| Crystal | Space group | Method | Cell volume per atom [Å³ per atom] | expt. |
|---|---|---|---|---|
| Ti2VMo | F-43m | r²SCAN | 16 | - |
| CsKZrCl$_{6}$ | P-31c, trigonal | r²SCAN+rVV10 | 36 | - |
| CsCaUCl$_{6}$ | P-31c, trigonal | r²SCAN+U | 38 | - |
| La$_{2}$PdSn$_{4}$ | Amm2, orthorhombic | r²SCAN | 27 | - |
| CsAu$_{2}$F$_{7}$ | C2/c, monoclinic | r²SCAN | 19 | - |
| PbBeF$_{4}$ | I4$_{1}$/amd, tetragonal | r²SCAN | 14 | PbBeF4 (Pnma): volume = 12.91 Å³/atom (diffraction) |
| K$_{2}$LaTa$_{5}$O$_{15}$ | P4/mbm, tetragonal | r²SCAN | 14 | - |
| NaCuI2Br6 | P-1 | r²SCAN+rVV10 | 31 | - |